Computed values

crystal; symmetry; theory; remark; E_f [eV/atom]; lab value
monoclinic SiSeI2; C2/m; rSCAN; doubtful: it includes the strain energy of another functional's geometry; -0.03; -
Mg2Zn3Se5; R3m; DFT (PBE); -; -0.91; -
hexagonal KZnAs; P63mc; DFT (PBE); doubtful: it includes the strain energy of another functional's geometry; -0.41; -
CdMnZnSe3; Imm2; PET-OMat-S (machine-learned potential); not the ground state; -0.57; -
monoclinic potassium niobate (KNbO3); C2/m; vdW-DF-C09; doubtful: it includes the strain energy of another functional's geometry; -2.71; KNbO3 (orthorhombic perovskite, Amm2): formation enthalpy -1336 kJ/mol (powder, 298 K, oxide melt solution calorimetry with thermochemical cycle)
tetragonal KCr4O8; I4/m; PBE+U; -; -2.15; -
monoclinic Fe2Co3O5; C2/m; PBE+U; -; -1.28; -
trigonal TaMoS3Se; P3m1; rev-vdW-DF2; doubtful: it includes the strain energy of another functional's geometry; -0.98; -
monoclinic TiMoH; Cm; MACE-MPA-0 (machine-learned potential); -; -0.19; -
orthorhombic AlBAsSb; Pmm2; DFT (PBEsol); -; 0.19; -
tetragonal Cu3AuCl4; I4/mmm; PET-OMat-S (machine-learned potential); -; -0.24; -
rhombohedral In4P2AsN; R3m; DFT (PBE); -; -0.02; -
tetragonal Ni3Cu3Al2; P-4m2; r2SCAN meta-GGA; doubtful: it includes the strain energy of another functional's geometry; -0.34; -
trigonal LaYSe3; P3m1; MACE-MPA-0 (machine-learned potential); -; -1.86; -
rock-salt magnesium sulfide; Fm-3m; AM05; -; -1.38; formation enthalpy -347 kJ/mol (298 K)
orthorhombic Zr2SiGeO8; Imm2; DFT-LDA; doubtful: it includes the strain energy of another functional's geometry; -3.07; -
hexagonal gallium(II) sulfide (GaS); P63mc; PBE+D3(BJ); -; -0.73; GaS (P63/mmc): formation enthalpy -46.4 kcal/mol (298 K, combustion calorimetry)
SnReSe4; P2/m; rev-vdW-DF2; -; -0.18; -
Heusler ZrCu2Al; Fm-3m; DFT (PBEsol); -; -0.38; -
spinel cadmium thioaluminate; -; MACE-MPA-0+D3(BJ) (machine-learned potential); -; -1.08; -
monoclinic BiMnTe3; C2/m; optB88-vdW; -; -0.08; -
orthorhombic PtPb4; Ccce; PET-OMat-S (machine-learned potential); -; -0.13; -
orthorhombic SnPbSSe; Pmc21; MACE-MPA-0 (machine-learned potential); doubtful: it includes the strain energy of another functional's geometry; -0.49; -
trigonal InAl5As6; P3m1; DFT (PBEsol); -; -0.37; -